First-principles data

Crystal  Space group  Case  Functional  Remark  Result  expt.
hexagonal CdSe (cadmium(II) selenide)  P6₃/mmc  -  GGA-PBE  -  cell volume per atom 23.9 Å^3/atom  CdSe (P63mc): volume 28.05 Å³/atom (diffraction)
cubic dirubidium selenide  -  -1.2% biaxial strain in the (001) plane  HSE06@PBE  -  calculated band-gap energy 2.66 eV  -
body-centered tetragonal indium metal  -  -  GGA-PBEsol  -  room-temperature resistivity 7.6 μΩ-cm  resistivity 8 μΩ cm (tetragonal, In type)
trigonal K₂PdC₂  P-3m1  -  GGA-PBEsol  doubtful  mean κ_lat (T = 300 K) 6.025 W/m-K; lattice contribution to the c-axis thermal conductivity at 300 K 14.40 W/m-K; directionally averaged lattice thermal conductivity at 300 K without isotope scattering 6.175 W/m-K  -